crystal; symmetry; system; method; remark; result; measured
VSnS2Se2; P3m1; +1.6% biaxial strain in the (0001) plane; DFT (LDA); -; net magnetization 0.18 μB per atom; -
GeSb2Te4; -; sheet, +0.75% biaxial strain in its plane; MS2; doubtful; ionization potential 4.65 eV; -
antifluorite K2O; -; -; DFT-PBE; -; calculated direct gap Eg,dir 2.140 eV; -
Eu2Ni12P6Si; P-6, #174; -; PBE+U; -; heat of formation -0.67 eV per atom; -
CrB-type AlHf; -; at 10 GPa; DFT-r2SCAN; -; "density of states N(E) averaged over approximately EF ± 0.2 eV 0.471 states/eV per atom; average electron speed at the Fermi level 5.461 10⁵ m/s; Tm 2091 K"; AlHf (Cmcm) at ambient pressure: melting point = 2073 K (congruent melting point from the assessed Al-Hf phase diagram)
Sn3GeSi2N8; Pm; -; PBE+D3(BJ); doubtful; hole effective mass (harmonic mean over directions) 2.007 m_e; -
CdS5Sn4; I-4m2, #119; -; vdW-DF-C09; doubtful: it relaxed to a cell whose proportions differ from the given one's by over 8%; heat of formation -0.42 eV per atom; -
S3Sr2Zn; Pnma, #62; +1.2% biaxial strain in the (001) plane; DFT-PBE; -; "hole effective mass (harmonic mean over directions) 0.636 m_e; E_strain 1.641 meV atom⁻¹; average in-plane stress (tensile positive) 0.982 GPa"; -